DFT results

formula  space group  method  calculated band gap [eV]  measured
NbMn  Pm-3m, #221  DFT-r2SCAN  0.0  -
Tl4Ca8FeTiNb10O39  P1, #1  r2SCAN+U  1.3  -
Zn3Se2S  P3m1  r2SCAN+rVV10  1.9  -
PbLa7GaAl7O24  P1, #1  HSEsol  2.1  -
Y2AlSiSe4  P-3m1, #164  DFT-HSE06  0.9  -
BeGeN2  Pna21, #33  DFT-HSE06  5.1  BeGeN2 (Pmc21): band gap = 4.9 eV (powder, diffuse reflectance)
BaCaGeO4  Pnma, #62  DFT-HSE06  5.2  -
YIn7O12  R-3, #148  DFT-HSE06  3.0  -
LiGd2SiB3O10  P21  DFT-r2SCAN  4.6  -
BeSi4O9  C2, #5  DFT-HSE06  7.6  -
EuZr6WO16  I-4m2, #119  DFT-HSE06  0.1  -
Zn2Al2Se5  Cmc21, #36  DFT-HSE06  2.8  -
Cs6RbSiAs7S15  P1, #1  an optimally tuned hybrid with spin-orbit coupling  3.2  -
Ra8SnO6  I4/mmm, #139  DFT-HSE06  0.5  -
TlReO3  C2/c, #15  r2SCANh  0.0  -
LiZr3Pd2N  Fd-3m, #227  DFT-r2SCAN  0.0  -
Ge39TcTe8Se32  P1, #1  DFT-r2SCAN  0.4  -
Cd3Zn2TeSe4  Imm2  DFT-HSE06  1.3  -
Ba7SrPb6Ti2O24  R3, #146  DFT-HSE06  1.6  -
Tl4Ti3S14  C2/c, #15  an optimally tuned hybrid with r2SCAN's spin-orbit coupling  2.1  -
CaAlBO4  I-4, #82  DFT-HSE06  7.0  -
K6LaIrTa6O21  R-3  r2SCANh  2.7  -
Y3FeO6  Cmc21  r2SCANh  3.9  -
AgRu(SO4)2  C2/m, #12  DFT-HSE06  2.4  -